Simulation summary

Compound; Symmetry; Case; Theory; Result; experimental value
VAu2; Cmcm; -0.5% biaxial strain in the (001) plane; GGA-PBEsol; volume 16 Å³ per atom; unstrained VAu2 (Cmcm): volume 15.93 Å³/atom (diffraction)
Ru2Co3Si10; R-3m; at 2.5 GPa; r²SCAN; change in volume -1.249 %; -
CsLiHgTe2; I-4m2; -; DFT-LDA; "hole mass (harmonic mean over directions) 0.203 m_e; shear modulus (Hill average) 13.81 GPa; Young's modulus (Hill average) 35.01 GPa; elastic constant C11 51.74 GPa; elastic constant C12 10.88 GPa"; -
2H-LiTaSe2; P63/mmc; -; GGA-PBEsol; calculated smallest direct gap 1.535 eV; -